First-principles data

GGA-PBE run on Ru3IrO8 in Cmmm, -2% biaxial strain in the (010) plane finished: volume per atom = 10.4 A^3/atom
vdW-DF-cx run on monoclinic ordered Hf0.25Ti0.75Si0.5Ge0.5 in Pm, no. 6, P = 6 GPa finished: electronic DOS in a window of about ±0.2 eV centered on the Fermi energy = 0.271 states/eV per atom
GGA-PBE run on tetragonal MoTa3 in P4/mmm, no. 123, (001)-plane biaxial strain: -1.5% finished: electronic DOS in a window of about ±0.2 eV centered on the Fermi energy = 1.066 states/eV per atom
GGA-PBE run on InP, -1% uniaxial deformation along [110] finished: calculated E_g = 0.42 eV [measured: unstrained InP (F-43m): band gap 1.35 eV (300 K)]
SevenNet-0 (machine-learned potential) run on rhombohedral BiScY2O6 in R3, no. 146 finished: Voigt–Reuss–Hill shear modulus = 47.71 GPa, E_VRH = 128.0 GPa, elastic tensor component C11 = 226.1 GPa, elastic tensor component C12 = 130.6 GPa, elastic tensor component C13 = 98.97 GPa, elastic tensor component C33 = 149.0 GPa
HSE run on CdMnCl4, sheet finished: E_vac − E_VBM = 7.84 eV
HSE run on BiCl3, 2D slab, uniaxial strain ε_yy = +0.8%, y in-plane and ⊥ shortest lattice vector finished: E_vac − E_VBM = 8.54 eV
r²SCAN run on Pd4GeSi in Pmmn, at 6 GPa finished: volume per atom = 14.1 A^3/atom
PET-OMat-S (machine-learned potential) run on trigonal TaSiC2 in P3m1, no. 156 finished: lowest optical-branch frequency at the BZ center (negative for an imaginary mode) = 40.62 1/cm
r²SCAN run on YScAl2O6 in I-42m finished: reciprocal of the direction-averaged inverse hole effective mass = 1.108 m_e
HSE06@PBE run on orthorhombic ordered Si0.5Ge0.5O2 in Cmmm, no. 65 finished: calculated E_g (direct) = 4.630 eV
PBE0@PBE run on orthorhombic NbTaO5 in Pmc21, no. 26 finished: calculated E_g (direct) = 5.337 eV
DFT-LDA run on orthorhombic NiHfGe2 in Pmc21, no. 26, (001)-plane biaxial strain: +1% finished: calculated E_g = 0.00 eV
revPBE run on beta-MoB, P = 10 GPa finished: electronic DOS in a window of about ±0.2 eV centered on the Fermi energy = 0.431 states/eV per atom, Fermi velocity averaged over the Fermi surface = 5.947 10⁵ m/s
DFT-LDA run on tetragonal GaTlSe2 in I4/mcm, no. 140 finished: volume per atom = 24.2 A^3/atom [measured: volume 26.01 Å³/atom (diffraction)]
PBE+D3(BJ) run on trigonal SnCdCu2O4 in P-3m1, no. 164, P = 20 GPa finished: density of states at the Fermi energy = 0.329 states/eV per atom, spin polarization near E_F = -40.12 %, largest on-site spin moment = 0.167 Bohr magnetons